## BiSF [R-3m, #166], (0001) surface plane
r2SCAN+rVV10 results
VBM depth below vacuum: 6.50 eV

## HgBeO2 [Cccm, #66]
r2SCAN+rVV10 results
E_form: -1.51 eV per atom

## CN|Si3|F with 10×10¹² electrons per cm²
VASP (PBE, rigid bands) results
bandgap Stark shift: -44 meV
voltage on the gate: -2.45 V
capacitance-equivalent thickness t_CET: 1.79 nm

## NaAlSiO4 [Pnma]
DFT-r2SCAN results
E_form: -2.81 eV per atom
experimental value: Na2Al2Si2O8 (phase not stated): formation enthalpy = -4163.5 kJ/mol (298 K)

## Pd5GeTe2 [I4/mmm, #139]
r2SCAN+rVV10 results
density ρ: 9.40 g/cm³
formation energy ΔEcp relative to the most competing phases: 78 meV atom⁻¹
cohesive energy: 4.28 eV per atom
density of states at the Fermi level: 0.32 per eV per atom

## PdBi [P63/mmc], (10-10) surface
DFT-PBE results
specific surface energy: 0.63 J m-2

## Pr4O4Se3 [Amm2, #38]
DFT-HSE06 results
density ρ: 6.35 g/cm³
formation energy ΔEcp relative to the most competing phases: -21 meV atom⁻¹
experimental value: Pr4O4Se3 (phase not stated): density = 6.42 g/cm³ (directly measured density)

## Sr2MnFeO6 [P3m1, #156]
r2SCAN+U results
E_form: -2.37 eV per atom

## Pd6InPo2 [I4mm, #107]
DFT-r2SCAN results
atomic volume: 19.7 Å³ per atom

## 10-micron 4H-Al3GaN4 layer with 2E15/cm³ doping
DFT-PBEsol results
mixing enthalpy ΔH_mix relative to the binaries: 12.8 meV atom⁻¹

## NbRh [P4/mmm]
DFT-r2SCAN results
density ρ: 10.40 g/cm³
formation energy ΔEcp relative to the most competing phases: 0 meV atom⁻¹
cohesive energy: 6.39 eV per atom
density of states at the Fermi level: 0.79 per eV per atom

## diamond (C), doped with 10^19.6 cm⁻³ B, grown at 1700 °C with 10^0 bar of hydrogen
VASP (PBEsol) results
remark: hydrogen from H2 or its compound with the anion, whichever gives it the lower chemical potential
log₁₀(p/cm⁻³): 18.59
acceptor depth: 0.253 eV
log10 of the solubility limit in cm⁻³: 20.32
supersaturation in energy terms: -0.651 eV

## Be4SbTe2I [I-42m]
r2SCAN+rVV10 results
density ρ: 4.87 g/cm³
formation energy ΔEcp relative to the most competing phases: 109 meV atom⁻¹
cohesive energy: 3.34 eV per atom

## Si: the Si(001) surface with 4 Cl and 2 Si added, structure f34b58
Our DFT code (PBEsol) results
ΔE vs. initial structure: -0.56 eV

## BaRh2B2 [I4/mmm, #139]
DFT-r2SCAN results
density ρ: 6.93 g/cm³
cohesive energy: 5.64 eV per atom
density of states at the Fermi level: 0.22 per eV per atom

## MgTiN2 [R-3m]
DFT-r2SCAN results
optical dielectric constant calculated with r2SCAN: 9.98

## ErPtIn [P-62m, #189], (11-21) surface plane
learned potential, on a structure that it relaxed and DFT didn't results
hydrogen adatom adsorption energy Ead predicted by an ML potential on its own relaxed structure: -0.52 eV
E_ads(CH3) from MLIP relaxation: 0.33 eV
difference in adsorption energies (H minus CH3) from geometry optimisation with a machine-learned force field: -0.85 eV

## La3Cu4Ge4 [Immm]
DFT-r2SCAN results
atomic volume: 20.2 Å³ per atom

## Y2BiO2 [I4/mmm]
DFT-r2SCAN results
density ρ: 6.89 g/cm³
formation energy ΔEcp relative to the most competing phases: -62 meV atom⁻¹
cohesive energy: 6.18 eV per atom
density of states at the Fermi level: 0.12 per eV per atom

## AcInSi [P-6m2], (10-11) surface
DFT-r2SCAN results
specific surface energy: 0.64 J m-2

## carbon defect in Al12Ga24N36
VASP (HSE06 on PBE+U geometries) results
level position in the gap, Et − E_VBM: 1.220 eV
DLTS peak temperature Tm: 574 K
EPL: 2.30 eV
radiative electron capture coefficient: 0.379 10⁻¹³ cm³/s

## CoAl3O6 [R3]
DFT-r2SCAN results
E_form: -2.79 eV per atom

## AlN: AlN with 2 C and 1 H added, structure 834f3e
Our DFT code (PBEsol) results
ΔE vs. initial structure: -3.60 eV

## Rb2ZrF6 [Immm, #71]
DFT-r2SCAN results
magnetization M: 0.00 μ_B/atom

## Ti5Ta2C2N6 [C2/m, #12]
DFT-r2SCAN results
atomic volume: 10.4 Å³ per atom

## −0.5%-strained AlN/GaN heterojunction with a 14 ML barrier and a top contact of NbC
Our DFT code (PBE) results
remark: planes in order from the GaN
sheet density: 20.7 10¹²/cm²
mean energy barrier height: 1.84 eV
smallest buckling of any nitride plane: 0.58 Å
electron gas depth: 12.1 Å
subband level spacing ΔE_sub: 0.330 eV

## RbTa2PS2 [P63/mmc]
r2SCAN+rVV10 results
density ρ: 7.97 g/cm³
cohesive energy: 5.74 eV per atom
density of states at the Fermi level: 0.15 per eV per atom

## NbGa2 [I4_1/amd, #141]
DFT-r2SCAN results
density ρ: 7.99 g/cm³
formation energy ΔEcp relative to the most competing phases: 39 meV atom⁻¹
cohesive energy: 4.38 eV per atom
density of states at the Fermi level: 0.34 per eV per atom

## Zr2HgBi2N [P-3m1, #164]
DFT-r2SCAN results
density ρ: 9.60 g/cm³
formation energy ΔEcp relative to the most competing phases: 59 meV atom⁻¹
cohesive energy: 4.30 eV per atom
density of states at the Fermi level: 0.43 per eV per atom

## TlBiCl6 [C2/m, #12]
DD-RSH-CAM with spin-orbit coupling results
computed E_gap: 2.98 eV

## ScIr2 [P6_3/mmc, #194]
DFT-r2SCAN results
E_form: -0.85 eV per atom
experimental value: ScIr2 (Fd-3m): formation enthalpy = -199 kJ/mol, or -0.687 eV per atom (by direct synthesis calorimetry)

## HfSiS [P4/nmm], (001) surface
r2SCAN+rVV10 results
specific surface energy: 0.60 J m-2